First-principles data

Compound & Space group & System & Functional & Remark & Result & measured \\
\hline
La3LuS4 & Cmmm & - & PET-OMAD-S (machine-learned potential) & - & E$_{form}$ -2.0 eV per atom & - \\
TaZrMo4 & F-43m & - & MS2 & - & mean atomic volume 17 Å3/atom & - \\
Au1 Co1 In1 & Imma, #74 & - & hybrid DFT (HSE06) & - & mean atomic volume 18 Å3/atom & - \\
In1 Ni1 Sn1 & P4/nmm, #129 & - & DFT (r2SCAN) & - & e-ph resistivity at room temperature (I ∥ ab) 14.72 micro-ohm cm; phonon-limited resistivity along the c axis at room temperature 19.62 micro-ohm cm; electron-phonon coupling parameter 0.357; mean free path of electrons at room temperature 9.774 nm & - \\
Al1 Ir1 Rh1 Zn1 & F$\bar{4}$3m, #216 & (110)-plane biaxial strain: -1.6% & optB88-vdW & - & density of states within about 0.2 eV of the Fermi energy 0.257 states/eV per atom; mean Fermi speed 8.936 10⁵ m/s; strain energy per atom 8.812 meV per atom; average in-plane stress (tensile positive) -6.622 GPa & - \\
O3-LiMoO$_2$ & - & - & DFT-PBEsol & - & mean atomic volume 9 Å3/atom & - \\
Mg1 Sn3 & Pm$\bar{3}$m, #221 & - & DFT (LDA) & - & mean atomic volume 24 Å3/atom & - \\
Na1 P2 Rb1 Zn2 & P$\bar{3}$m1, #164 & - & PBEsol on HSE06 bands with spin–orbit coupling & - & μ$_n$ (directional avg., T = 300 K) 348.9 cm² V⁻¹ s⁻¹; μ$_e$ in the basal plane at room temperature 396.6 cm² V⁻¹ s⁻¹; c-axis electron mobility at room temperature 253.4 cm² V⁻¹ s⁻¹; Tr(μ$_h$)/3 at room temperature 56.69 cm² V⁻¹ s⁻¹; μ$_h$ (⊥ c, 300 K) 82.74 cm² V⁻¹ s⁻¹; μ$_h$ along c at room temperature 4.579 cm² V⁻¹ s⁻¹ & - \\
Hf1 Pt1 S6 Sn1 & P3m1, #156 & - & rVV10 & - & frequency of the lowest Γ-point optical mode (negative values denote imaginary frequencies) 22.61 cm^-1 & - \\
Ge1 Si2 & I$\bar{4}$m2, #119 & (001)-plane biaxial strain: -3% & WC & doubtful: the gap is so narrow that the bands may be crossed or inverted & calculated band-gap energy 0.1 eV & - \\
epsilon-Fe2N-type vanadium hemicarbide & - & - & DFT (r2SCAN) & - & E$_{form}$ -0.6 eV per atom & V2C (β, hexagonal, P63/mmc): formation enthalpy -147.4 kJ/mol (298 K) \\
B2 Ge1 Mg1 N4 & I$\bar{4}$2m, #121 & under uniaxial strain of -2.4% in the [100] direction & HISS & - & calculated band-gap energy 5.0 eV & - \\
B1 Lu2 & R$\bar{3}$m, #166 & at the lattice parameters of Gd$_2$B & SevenNet-l3i5 (machine-learned potential) & without LO-TO splitting & highest phonon wavenumber at q = 0 (without LO–TO splitting) 331 cm^-1 & - \\
Ge1 Nb2 O8 Sr1 & C2/m, #12 & - & SevenNet-0 (machine-learned potential) & - & frequency of the lowest Γ-point optical mode (negative values denote imaginary frequencies) 70.15 cm^-1 & - \\
hexagonal La2O3 & P-3m1 & +2.4% shear strain between [0001] and [11-20] & DFT-PBEsol & - & strain energy per atom 1.857 meV per atom; tangential stress 1.558 GPa & - \\
orthorhombic lanthanum gallium oxide & - & (001)-plane biaxial strain: +1.5% & DFT-PBEsol & - & mean atomic volume 12 Å3/atom & unstrained LaGaO3 (Pnma): volume 11.74 Å³/atom (diffraction) \\